Q: What does N12 give for AuAgCl6 [R-3] (under biaxial strain of -1.5% in the (0001) plane) (remark: without LO-TO splitting)?
A: The highest-frequency Γ mode without LO–TO splitting is 298 cm^-1.

Task: estimate the PBEsol result for W6PbGe2P3 [Cmm2].
Answer: atomic volume 15.5 Å³ per atom

Q: What does LDA give for Mg5HgSe4Te2 [P3m1]?
A: The electron effective mass is 0.11 m₀.

Task: estimate the HSE06 result for Li2Te [P63/mmc].
Answer: atomic volume 22.8 Å³ per atom
Measurements on Li2Te (Fm-3m) find a volume of 22.93 Å³/atom (diffraction).